Computed values

Formula; Symmetry; Case; Functional; Remark; Result; measured
Au3Cu; P4/mmm; -; DFT (PBEsol); doubtful; average electron speed at the Fermi level 10.09 10⁵ m/s; -
tetragonal KNaCdTe2; I-4m2; -; r²SCAN+D3(BJ); -; static dielectric constant ε_0 14; -
rhombohedral Ba2CuO2F; R-3m; -; DFT (r2SCAN); -; atomic volume 22 Å3/atom; -
orthorhombic TiMoTe4; Pmmn; in the ZrMoTe4 lattice; DFT (r2SCAN); -; N(E) within ~0.4 eV of E_F 0.651 states/eV per atom; -
orthorhombic MoRh2Zn; Pmmm; -; hybrid DFT (HSE06); -; frequency of the lowest Γ-point optical mode (negative values denote imaginary frequencies) 131.2 cm-1; -
rhombohedral Pb2CdSn2S5; R-3m; -; DFT (LDA); -; E_form -0.5 eV/atom; -
Mg2CdZnO4; P4mm; -; BLYP; -; "isotropic shear modulus μ (Hill approximation) 40.21 GPa; modulus of elasticity (Hill average) 106.5 GPa; C11 251.7 GPa; C12 53.43 GPa; C13 99.00 GPa"; -
HfCuAl; P-6m2; -; DFT (r2SCAN); -; "N(E) within ~0.2 eV of E_F 0.524 states/eV per atom; isotropically averaged Drude plasma energy 4.542 eV; free-carrier plasma energy in the ab plane 4.196 eV; unscreened plasma frequency along c 5.163 eV; mean ρ_0 × λ over crystal directions 12.75 10⁻¹⁶ Ω m²; ab-plane ρ × λ 14.75 10⁻¹⁶ Ω m²"; -
orthorhombic YNiAg; Cmcm; in the YPtAg lattice; DFT (PBEsol); -; "N(E) within ~0.2 eV of E_F 0.680 states/eV per atom; isotropically averaged Drude plasma energy 3.838 eV; mean ρ_0 × λ over crystal directions 16.50 10⁻¹⁶ Ω m²"; -
Ba4Y3LuO10; Cm; -2% biaxial strain in the (010) plane; DFT (r2SCAN); -; "frequency of the lowest Γ-point optical mode (negative values denote imaginary frequencies) 67.87 cm-1; average high-frequency dielectric constant 3.751; long-wavelength refractive index n_∞ averaged over polarisation directions 1.937"; -
rhombohedral bismuth iron oxide; R3c; (10-10) in-plane biaxial strain of -2%; DFT (r2SCAN); -; "highest spin moment of any atom 3.866 Bohr magnetons; strain energy per atom 4.511 meV/atom; average in-plane stress (tensile positive) -3.067 GPa"; unstrained BiFeO3 (rhombohedrally distorted perovskite, R3c): ordered moment 4.11 μB (single crystal, for Fe)
rhombohedral Pb5S2Se2Te; R3m; uniaxial [0001] strain of +2%; r²SCAN+rVV10; -; atomic volume 29 Å3/atom; -
monoclinic In4As2NP; Cm; under 0.5 GPa; PET-MAD-S 1.6 (machine-learned potential); without LO-TO splitting; highest optical phonon frequency at Γ 456 cm-1; -
monoclinic In2AlGaSe4; C2; in the In2AlGaS4 lattice; DFT (PBEsol); -; "mean nearest-neighbor separation 2.547 Å; average of the 2 shortest interatomic distances from the Se site 2.403 Å"; -
tetragonal Nb2Pt; I4/mcm; -; hybrid DFT (HSE06); -; atomic volume 18 Å3/atom; -
VNb4N5; P-6m2; -; DFT (r2SCAN); -; N(E) within ~0.2 eV of E_F 0.103 states/eV per atom; -
CuSn3O4; Amm2; -; hybrid DFT (HSE06); doubtful: it includes the strain energy of another functional's geometry; E_form -1.0 eV/atom; -
tetragonal KLiSe; P4/nmm; -; SCAN; -; atomic volume 24 Å3/atom; volume 24.62 Å³/atom (diffraction)
cubic TiVMoPt; F-43m; -; SG4; -; frequency of the lowest Γ-point optical mode (negative values denote imaginary frequencies) 162.1 cm-1; -
wurtzite boron monophosphide; P63mc; uniaxial [0001] strain of -0.8%; CAM-B3LYP; -; calculated lowest direct bandgap 6.576 eV; BP (F-43m): smallest direct gap 4.25 eV (film, photo- and electroreflectance)
cubic potassium metatantalate; Pm-3m; +2.4% shear deformation between [001] and [110]; PET-OMat-S (machine-learned potential); -; "strain energy per atom 2.320 meV/atom; stress in shear 2.352 GPa"; -
tetragonal Ga2AsSb; I-42d; -; hybrid DFT (HSE06); -; E_form -0.3 eV/atom; -
tetragonal MgPd5P; P4/mmm; -; hybrid DFT (HSE06); -; calculated E_gap 0.0 eV; -
rhombohedral chromium silicon tritelluride; R-3; -; rVV10; -; atomic volume 28 Å3/atom; -
rhombohedral GST-124; R3m; uniaxial strain ∥ [11-20]: +3%, transverse dimensions constant; mBEEF; -; calculated E_gap 0.3 eV; -
monoclinic CsKPdI2Cl2; P2/m; -; SevenNet-l3i5 (machine-learned potential); -; "isotropic shear modulus μ (Hill approximation) 4.87 GPa; modulus of elasticity (Hill average) 12.62 GPa; highest zone-center phonon frequency of the computed cell 296.5 cm-1; Poisson's ratio (Voigt–Reuss–Hill average) 0.296; polycrystalline longitudinal elastic wave velocity v_l 2.164 km s⁻¹; polycrystalline transverse sound velocity 1.164 km s⁻¹"; -
tetragonal Pt3Ni2In; P4/mmm; -; DFT (r2SCAN); doubtful: the result may have an error that comes from the set-up or the analysis; frequency of the lowest Γ-point optical mode (negative values denote imaginary frequencies) -69.49 cm-1; -
orthorhombic Mg2Hf5Zr3Zn2; Imm2; -; DFT (LDA); -; calculated E_gap 0.0 eV; -
rhombohedral LaH2Br; R-3m; -; DFT (LDA); -; frequency of the lowest Γ-point optical mode (negative values denote imaginary frequencies) 42.49 cm-1; -
trigonal CdBeSSe; P3m1; -; DFT (PBEsol); -; E_form -0.6 eV/atom; -
Cu2SiSe3; Cc; -; DFT (r2SCAN); -; atomic volume 21 Å3/atom; -
Ba2InO3Cl; P4/nmm; -; DD-RSH-CAM; -; calculated E_gap 4.7 eV; -